First-principles data

When As$_2$Na$_2$Ni (Cmcm) is calculated with PW91 (remark: doubtful: it includes the strain energy of another functional's geometry), the ΔH$_f$ is -0.4 eV per atom.
When Ag$_2$Br$_6$Sn (Fm$\bar{3}$m) is calculated with PBE, the ΔH$_f$ is -0.4 eV per atom.
When t-Se is calculated with r²SCAN+D3(BJ), the unit cell dimension a is 4.316 Å, the unit cell dimension c is 5.022 Å, the theoretical density is 4.856 g cm⁻³ and the ⟨d$_{NN}$⟩ is 2.384 Å. Experimentally, it has a = 4.366, c = 4.959 Å (grey hexagonal) and a density of 4.8088 g/cm³ (hexagonal, 299 K, X-ray density).
We ran PBEsol on anti-CdCl2-type Cs$_2$O (-2.25% biaxial strain in the (0001) plane, other dimensions held) and found that its harmonic average of the effective mass of holes over crystal directions is 2.027 m0, its strain energy is 3.946 meV/atom and its average in-plane stress (tensile positive) is -0.775 GPa.
We ran PBE on CHfN$_2$Zr$_2$ (C2) (C2 order with 56% unlike pairs) and found that its cell volume per atom is 12 Å^3/atom.
We ran PBE+U on HgNiO$_7$P$_2$ (C2/c) and found that its total magnetic moment per atom is 0.2 μB/atom.
When CN$_5$Ta$_6$ (P2/m) is calculated with r2SCAN, the theoretical density is 14.96 g cm⁻³, the ⟨d$_{NN}$⟩ is 2.178 Å, the unit cell dimension a is 5.413 Å, the lattice constant b is 3.117 Å, the unit cell dimension c is 7.681 Å and the ∠(a, c) of the conventional cell is 90.13 °.
When ordered Si$_{0.5}$Sn$_{0.5}$ (P$\bar{6}$m2) is calculated with GFN1-xTB (tight binding), the second-order elastic constant C$_{44}$ is 19.96 GPa, the Poisson's ratio ν$_H$ in the Hill approximation is 0.351, the Vickers hardness predicted by an empirical model is 3.455 GPa, the v$_L$ (polycrystal) is 4.721 km s⁻¹, the transverse elastic wave velocity in the polycrystal is 2.262 km s⁻¹ and the θ$_D$ from the mean sound velocity is 251.6 K.
We ran MACE-MPA-0 (machine-learned potential) on CdMn$_2$S$_4$Zn (Pm) (remark: not the ground state) and found that its cell volume per atom is 23 Å^3/atom.
When cubic F$_2$Pb is calculated with GW (G0W0@PBE), the calculated electronic band gap is 6.4 eV. Experiment gives it a band gap of 5.84 eV (298 K, reflectance).
When F$_5$GeY$_3$ (P$\bar{6}$2m) is calculated with PET-MAD-S 1.6 (machine-learned potential), the G$_H$ is 23.19 GPa, the aggregate Young's modulus Y (VRH) is 62.18 GPa, the second-order elastic constant C$_{11}$ is 114.0 GPa, the second-order elastic constant C$_{12}$ is 55.31 GPa, the second-order elastic constant C$_{13}$ is 28.13 GPa and the second-order elastic constant C$_{33}$ is 135.2 GPa.
We ran PBE on cubic O$_3$PbTi (Pm$\bar{3}$m) and found that its cell volume per atom is 13 Å^3/atom. In the lab, O3PbTi (P4mm) shows a volume of 12.66 Å³/atom (90 K, diffraction).
When Hg$_2$Se$_2$TeZn (Immm) is calculated with LDA, the ΔH$_f$ is -0.2 eV per atom.
When ordered SnS$_{1.5}$Se$_{0.5}$ (P3m1) (+1.5% biaxial strain in the (0001) plane) is calculated with rev-vdW-DF2, the calculated electronic band gap is 0.6 eV.
We ran PBE on AlMo (Cmmm) (on the lattice of TaAl) and found that its ⟨d$_{NN}$⟩ is 2.830 Å and its average nearest-neighbor distance at the 12-coordinate Mo site is 2.884 Å.
We ran PBE on RbAuSe (Cmcm) and found that its mean high-frequency relative permittivity is 4.423 and its long-wavelength refractive index n$_∞$ averaged over polarisation directions is 2.103.
We ran PBE0@PBE on Li2BiNbO6 (R3) (-1.5% biaxial strain in the (0001) plane, other dimensions held) and found that its calculated electronic band gap is 3.9 eV.
When B2 TiRu (Pm-3m) is calculated with PBE, the cell volume per atom is 15 Å^3/atom. As measured, TiRu (Pm-3m) has a volume of 14.42 Å³/atom (diffraction).
We ran PBEsol on rock-salt CsH (Fm$\bar{3}$m) (remark: without LO-TO splitting) and found that its ω$_{max}$(Γ) is 402 1/cm.
We ran PBE on AsLi$_2$O$_6$Ta (P4/m) and found that its minimum optical phonon frequency ω$_{min}$ at the Γ point (imaginary modes negative) is -209.9 1/cm, its mean high-frequency relative permittivity is 5.076 and its long-wavelength refractive index n$_∞$ averaged over polarisation directions is 2.253.
We ran PBEsol on CsBe2BO3F2 (R32) and found that its cell volume per atom is 14 Å^3/atom. Experiment gives CsBe2BO3F2 (R32) a volume of 13.58 Å³/atom (293 K, diffraction).
When MoTaW$_2$ (P2/m) (-2% uniaxial strain along [010]) is calculated with SevenNet-0 (machine-learned potential), the strain energy is 3.456 meV/atom and the uniaxial stress (tension positive) is -3.374 GPa.
We ran PBEsol on AgAuCu$_2$In$_8$ (P422) and found that its average DOS within approximately ±0.4 eV of the Fermi level is 0.348 states/eV per atom.
We ran PBE on Au5Zn (R32) and found that its cell volume per atom is 18 Å^3/atom.
We ran PBE+U on CuNiO$_6$Sr$_4$ (Cmcm) and found that its maximum local spin moment is 1.350 μ_B.
We ran SevenNet-l3i5 (machine-learned potential) on Mo$_2$NbP$_4$Ta (P3m1) (+1.8% shear strain between [1-100] and [0001]) and found that its strain energy is 2.190 meV/atom and its τ$_{shear}$ is 2.533 GPa.
We ran PBEsol on ordered Ge$_{0.25}$Si$_{0.75}$O$_2$ (P$\bar{4}$) (+2% uniaxial strain along [100]) and found that its effective mass of electrons is 0.60 m0.
We ran LDA on ordered Sn$_{0.25}$Si$_{0.75}$C (P$\bar{4}$3m) and found that its second-order elastic constant C$_{44}$ is 196.7 GPa, its Poisson's ratio ν$_H$ in the Hill approximation is 0.201, its Vickers hardness predicted by an empirical model is 23.11 GPa, its v$_L$ (polycrystal) is 9.433 km s⁻¹, its transverse elastic wave velocity in the polycrystal is 5.769 km s⁻¹ and its θ$_D$ from the mean sound velocity is 844.4 K.
When GaB4N5 (R3m) (+2% biaxial strain in the (10-10) plane, other dimensions held) is calculated with GFN1-xTB (tight binding) (remark: doubtful), the effective mass of electrons is 2.21 m0.
We ran SevenNet-0 (machine-learned potential) on AgAlCo$_2$ (P$\bar{6}$m2) and found that its minimum optical phonon frequency ω$_{min}$ at the Γ point (imaginary modes negative) is 72.87 1/cm.
We ran PBE+U on Nb$_2$O$_{10}$TaV (Pm) and found that its harmonic average of the effective mass of holes over crystal directions is 2.201 m0.
When CoNiSi$_6$W (P3m1) is calculated with vdW-DF, the average DOS within approximately ±0.2 eV of the Fermi level is 0.284 states/eV per atom.